DFT results

[DFT-PBEsol] ordered PtGe0.5Si0.5 [P2_1/m]: crystal density = 13.10 g/cm3, average nearest-neighbour interatomic distance = 2.440 Å, a-axis lattice constant = 5.652 Å, b = 3.654 Å, c = 6.024 Å, conventional unit cell angle β = 90.30 degrees
[PET-OMat-S+D3(BJ) (machine-learned potential)] Ga4AlP5 [R3m], +6.75% shear strain between [11-20] and [1-100]: elastic strain energy = 15.67 meV per atom, τ_shear = 3.672 GPa
[PBE+U] EuNi2Au4 [C2/c]: enthalpy of formation = -0.24 eV atom⁻¹
[PBE+D3(BJ)] hexagonal La2O3 [P-3m1], +2% uniaxial strain along [0001], other dimensions held: electron effective mass m* = 1.53 m_e
[PET-OMAD-S (machine-learned potential)] manganese metal [Fm-3m], at 2 GPa: atomic volume = 10.3 A^3/atom [experiment: Mn (I-43m) at ambient pressure: volume = 12.21 Å³/atom (298 K, diffraction)]
[DFT-r2SCAN] RuCo2NiSi8 [Cm], at 12 GPa: atomic volume = 12.5 A^3/atom
[DFT-PBEsol] rocksalt sodium iodide: calculated E_g = 3.86 eV [experiment: band gap = 5.8 eV]
[DFT-PBE] VGe3 [Pm-3n], -1.5% uniaxial strain along [111]: D(E) averaged from about 0.2 eV below to about 0.2 eV above E_F = 0.544 states/eV per atom, maximum local spin moment = 1.395 μB
[DFT-r2SCAN] ZrSi3O8 [P-4m2], +3% biaxial strain in the (001) plane (remark: doubtful): directional harmonic mean hole mass ⟨1/m_h*⟩⁻¹ = 1.947 m_e
[rev-vdW-DF2] 1T-tin(IV) selenide: calculated direct gap E_g,dir = 0.674 eV [experiment: smallest direct gap = 1.97 eV (CdI2 type, single crystal, 77 K, allowed direct transitions, optical absorption edge)]
[DFT-PBE] AuCd [P-6m2] (remark: doubtful: it includes the strain energy of another functional's geometry): relative energy E_rel (reference: Pmma structure) = 66.76 meV per atom
[DFT-HSE06] Cd3MnAs2I2 [P3m1], spins alternating (10-10) planes: maximum local spin moment = 4.443 μB
[DFT-PBE] TiPdSi2 [P4/mmm]: D(E) averaged from about 0.2 eV below to about 0.2 eV above E_F = 0.498 states/eV per atom, Fermi-surface average of v_F = 4.325 10⁵ m/s
[LDA+U] CuBiBr2I2 [P2/m], at 6 GPa: directional harmonic mean hole mass ⟨1/m_h*⟩⁻¹ = 0.354 m_e
[DFT-r2SCAN] zincblende aluminium arsenide [F-43m]: VRH Poisson's ratio = 0.253, hardness (Vickers, empirical estimate) = 6.832 GPa, polycrystalline longitudinal elastic wave velocity v_l = 6.081 km/s, transverse wave speed c_T in a polycrystalline solid = 3.497 km/s, θ_D from the mean sound velocity = 407.4 K [experiment: Poisson's ratio = 0.27, hardness = 505 kgf/mm² (zincblende), longitudinal speed of sound = 5.7 km/s (approximate, derived from GaAs/AlAs superlattice line frequencies with elastic model, along growth axis, Raman folded acoustic phonons), Debye temperature = 417 K (cubic, 300 K)]
[revPBE] TiTaNbN3 [C2/m]: D(E) averaged from about 0.4 eV below to about 0.4 eV above E_F = 0.440 states/eV per atom